In experiments on CaV2O6 (C2/m), a = 10.049, b = 3.671, c = 7.033 Å (powder XRD, on the paper's own axes). CaV<sub>2</sub>O<sub>6</sub> (space group C2/m) was studied in r2SCAN+D4, where its lattice constant a equals 10.168 Å, its lattice constant b equals 3.638 Å, its lattice constant c equals 7.181 Å and its cell angle β equals 103.11 degrees.
In experiments on RbBO2 (R-3c), a = 13.157, c = 7.743 Å (293 K, diffraction). Within HSE06, RbBO2 (space group R-3c) is found to have a lattice constant a of 13.192 Å and a lattice constant c of 7.941 Å.
Measurements on SrSiO3 (C2/c) find a = 12.305, b = 7.129, c = 10.861 Å (single crystal, single-crystal diffraction, on the paper's own axes). α-SrSiO3 (space group C2/c) was studied in PBEsol, where its lattice constant a equals 12.317 Å, its lattice constant b equals 7.133 Å, its lattice constant c equals 10.862 Å and its cell angle β equals 111.66 degrees.
Measurements on EuTiO3 (Pm-3m) find a = 3.897 Å (perovskite, cubic or pseudocubic cell). Within r2SCAN0, cubic perovskite EuTiO<sub>3</sub> is found to have a lattice constant a of 3.881 Å.
Within BEEF-vdW, Pb2NbO2(SeO3)2Cl (space group P21) is found to have a lattice constant a of 8.905 Å, a lattice constant b of 5.524 Å, a lattice constant c of 11.048 Å and a cell angle β of 112.69 degrees.
Measurements on KMnF3 (Pm-3m) find a = 4.191 Å (cubic perovskite, 298 K). Within HSE06+D3, cubic perovskite KMnF<sub>3</sub> (space group Pm-3m) is found to have a lattice constant a of 4.175 Å.
Measurements on LiBaB9O15 (R-3c) find a = 10.964, c = 17.033 Å (293 K, diffraction). Within PBE, LiBaB<sub>9</sub>O<sub>15</sub> (space group R-3c) is found to have a lattice constant a of 11.152 Å and a lattice constant c of 17.231 Å.
In experiments on IrAs3 (Im-3), a = 8.469 Å (skutterudite, 298 K). Within BEEF-vdW, skutterudite IrAs<sub>3</sub> is found to have a lattice constant a of 8.628 Å.
As measured, ZnWO4 (P2/c) has a = 4.698, b = 5.722, c = 4.928 Å (powder XRD, on the paper's own axes). Within PBE+D3, ZnWO<sub>4</sub> (space group P2/c) is found to have a lattice constant a of 4.696 Å, a lattice constant b of 5.766 Å, a lattice constant c of 4.939 Å and a cell angle β of 90.63 degrees.
Measurements on Pd3P2S8 (P-3m1) find a = 6.836, c = 7.239 Å (diffraction). Within optB86b-vdW, Pd<sub>3</sub>P<sub>2</sub>S<sub>8</sub> (space group P-3m1) is found to have a lattice constant a of 6.857 Å and a lattice constant c of 7.300 Å.
When Sb2O3 (Fd-3m) is measured, a = 11.16 Å (D6_1 (cubic), diffraction). Within SCAN, senarmontite (Sb<sub>2</sub>O<sub>3</sub>) is found to have a lattice constant a of 11.248 Å.
When BiTeCl (P63mc) is measured, a = 4.241 Å. BiTeCl (space group P6<sub>3</sub>mc) was studied in revPBE+D3, where its lattice constant a equals 4.228 Å and its lattice constant c equals 12.292 Å.